Task: estimate the PBEsol result for Cr$_{2}$AlB$_{2}$ MAB phase ((100) in-plane biaxial strain of -1%).
Answer: calculated energy gap 0.0 eV

Q: What does PBEsol give for Cs$_{2}$PNO$_{6}$ (space group Pm) ((100) in-plane biaxial strain of +2%)?
A: The E(ε) − E(0) is 0.436 meV atom⁻¹ and the avg. in-plane stress (+ = tension) is 0.193 GPa.

Q: What does PBE give for rock-salt lanthanum monotelluride (space group Fm-3m)?
A: The average volume per atom is 34 A^3/atom.
Experiment gives LaTe (Fm-3m) a volume of 33.22 Å³/atom (diffraction).

Task: estimate the HSE06@PBE result for SnGe3S4 (space group Cm).
Answer: calculated lowest direct band-gap energy E$_{dir}$ 1.400 eV
As measured, Ge0.75Sn0.25S (Pnma) has a smallest direct gap of 1.43 eV (nanostructure, diffuse reflectance).

Task: estimate the SCAN result for Pd$_{6}$GeSi$_{2}$ (space group P-6) (uniaxial strain ε = +2% along [0001]).
Answer: E(ε) − E(0) 1.237 meV atom⁻¹ and tension-positive uniaxial stress 1.536 GPa

Task: estimate the PBEsol result for cubic strontium hafnate.
Answer: E$_{form}$ -3.5 eV per atom
In experiments on SrHfO3 (Pnma), the formation enthalpy is -426.26 kcal/mol (298 K).

Task: estimate the GFN1-xTB (tight binding) result for ordered Ge$_{0.25}$Si$_{0.75}$ (space group R3m) ((0001) in-plane biaxial strain of -1%).
Answer: minimum optical phonon frequency ω$_{min}$ at the Γ point (imaginary modes negative) 78.52 cm⁻¹

Q: What does SevenNet-0 (machine-learned potential) give for Mg$_{2}$GeSiO$_{6}$ (space group Cc) (under +4.5% shear between [100] and [010])?
A: The E(ε) − E(0) is 3.204 meV atom⁻¹ and the shearing stress is 1.896 GPa.